Simulation summary

[MACE-MPA-0 (machine-learned potential)] gallium antimonide (Pm-3m): volume = 23.0 Å³ per atom
[PET-OMat-S (machine-learned potential)] barium iron vanadium oxide Ba2FeVO6 (Pmm2), ε_biax = -1.5% in the (100) plane: volume = 13.2 Å³ per atom
[PBE] cadmium scandium indium oxide CdScInO4 (R3m): volume = 14.1 Å³ per atom
[MACE-MPA-0 (machine-learned potential)] barium manganese antimonide BaMnSb2 (I4/mmm): volume = 30.8 Å³ per atom [lab value: volume = 31.22 Å³/atom (diffraction)]